Li4Ni3V3Sb2O16 in C2/m by r2SCAN+U → largest atomic magnetic moment 1.67 μ_B, μ_0M_s 0.04 T, FM stabilisation energy against the most favourable competing order -2 meV per magnetic atom
Mn2 Se4 Zn1 in Fd-3m by r2SCANh → largest atomic magnetic moment 4.12 μ_B, μ_0M_s 0.61 T, FM stabilisation energy against the most favourable competing order 71 meV per magnetic atom
As7 C8 Mn1 Ti16 in P-6m2 by GGA-PBEsol → largest atomic magnetic moment 3.28 μ_B, μ_0M_s 0.00 T, modulus of the electron spin polarization P(E_F) 0.00 %, FM stabilisation energy against the most favourable competing order -48 meV per magnetic atom
Cu7 Lu24 Nb1 O48 in P1 by r2SCAN+U (remark: the magnetic order is undecided) → largest atomic magnetic moment 0.67 μ_B, μ_0M_s 0.02 T, FM stabilisation energy against the most favourable competing order 0.0 meV per magnetic atom
Cu2 Ga2 Mn4 N1 in P4/mmm by r²SCAN → largest atomic magnetic moment 3.34 μ_B, μ_0M_s 0.00 T, modulus of the electron spin polarization P(E_F) 0.00 %, FM stabilisation energy against the most favourable competing order -65 meV per magnetic atom
As4 Fe4 Na1 Sr1 in Cmmm by r²SCAN → largest atomic magnetic moment 2.87 μ_B, μ_0M_s 0.00 T, modulus of the electron spin polarization P(E_F) 0.00 %, FM stabilisation energy against the most favourable competing order -218 meV per magnetic atom
As3 La1 Ni4 O12 in P1 by r²SCAN → largest atomic magnetic moment 1.62 μ_B, μ_0M_s 0.00 T, FM stabilisation energy against the most favourable competing order -20 meV per magnetic atom
Nb18 O36 Os1 Ti5 in P3 by r2SCAN+U (remark: the magnetic order is undecided) → largest atomic magnetic moment 0.78 μ_B, μ_0M_s 0.03 T, FM stabilisation energy against the most favourable competing order 0.0 meV per magnetic atom
Ni1 U1 in I213 by r²SCAN → largest atomic magnetic moment 0.82 μ_B, μ_0M_s 0.40 T, modulus of the electron spin polarization P(E_F) 58 %, FM stabilisation energy against the most favourable competing order 11 meV per magnetic atom
Ga1 Pt2 U1 in Pnma by r²SCAN (remark: the magnetic order is undecided) → largest atomic magnetic moment 2.19 μ_B, μ_0M_s 0.38 T, modulus of the electron spin polarization P(E_F) 31 %, FM stabilisation energy against the most favourable competing order 3 meV per magnetic atom
AuHf8Ti15O48 in Cm by r²SCAN (remark: the magnetic order is undecided) → largest atomic magnetic moment 0.32 μ_B, μ_0M_s 0.01 T, FM stabilisation energy against the most favourable competing order 0.0 meV per magnetic atom
perovskite neodymium manganite by r²SCAN (remark: 4f moments left out) → largest atomic magnetic moment 3.39 μ_B, μ_0M_s 0.79 T, modulus of the electron spin polarization P(E_F) 100 %, FM stabilisation energy against the most favourable competing order 13 meV per magnetic atom [lab value: ordered moment 3.22 μB (for Mn, 1.5 K, neutron powder diffraction)]
vanadium arsenide in Cmcm by r²SCAN → largest atomic magnetic moment 1.56 μ_B, μ_0M_s 0.00 T, modulus of the electron spin polarization P(E_F) 0.00 %, FM stabilisation energy against the most favourable competing order -93 meV per magnetic atom
Mg7FeVMo15O56 in P1 by r2SCAN+U (remark: the magnetic order is undecided) → largest atomic magnetic moment 4.01 μ_B, μ_0M_s 0.05 T, FM stabilisation energy against the most favourable competing order 0.0 meV per magnetic atom
Fe9 Hf2 Zr1 in R-3m by r²SCAN → largest atomic magnetic moment 2.62 μ_B, μ_0M_s 1.25 T, modulus of the electron spin polarization P(E_F) 13 %, FM stabilisation energy against the most favourable competing order 123 meV per magnetic atom
Fe7 Mn1 O32 P8 in Pm by r2SCAN+U (remark: the magnetic order is undecided) → largest atomic magnetic moment 3.98 μ_B, μ_0M_s 0.02 T, FM stabilisation energy against the most favourable competing order -50 meV per magnetic atom
Al5 Fe6 Ga1 in Cmmm by r²SCAN → largest atomic magnetic moment 2.49 μ_B, μ_0M_s 0.00 T, modulus of the electron spin polarization P(E_F) 0.00 %, FM stabilisation energy against the most favourable competing order -121 meV per magnetic atom
Ba6 Rh1 in Pnma by r²SCAN → largest atomic magnetic moment 0.05 μ_B, μ_0M_s 0.00 T, modulus of the electron spin polarization P(E_F) 0.00 %
Ru1 Ti2 V2 in I4/mmm by r²SCAN → largest atomic magnetic moment 1.52 μ_B, μ_0M_s 0.00 T, modulus of the electron spin polarization P(E_F) 0.00 %, FM stabilisation energy against the most favourable competing order -59 meV per magnetic atom
Ba1 Cl48 K7 Rb16 Rh8 in Cm by HSEsol (remark: the magnetic order is undecided) → largest atomic magnetic moment 0.71 μ_B, μ_0M_s 0.00 T
Al1 Ge2 La2 in Immm by r²SCAN → largest atomic magnetic moment 0.11 μ_B, μ_0M_s 0.06 T, modulus of the electron spin polarization P(E_F) 13 %, FM stabilisation energy against the most favourable competing order 10 meV per magnetic atom
Ag16 Mo1 S8 Se16 Sn7 in Pm by r2SCAN+rVV10 (remark: the magnetic order is undecided) → largest atomic magnetic moment 1.11 μ_B, μ_0M_s 0.02 T, FM stabilisation energy against the most favourable competing order 0.0 meV per magnetic atom
iron distannide in I4/mcm by r²SCAN → largest atomic magnetic moment 2.51 μ_B, μ_0M_s 0.00 T, modulus of the electron spin polarization P(E_F) 0.00 %, FM stabilisation energy against the most favourable competing order -63 meV per magnetic atom [lab value: ordered moment 1.7 μB (for Fe, 5 K, magnetic structure in MAGNDATA)]
Na2 O3 V1 in C2/m by r2SCAN+rVV10 (remark: the magnetic order is undecided) → largest atomic magnetic moment 0.81 μ_B, μ_0M_s 0.18 T, FM stabilisation energy against the most favourable competing order 0.0 meV per magnetic atom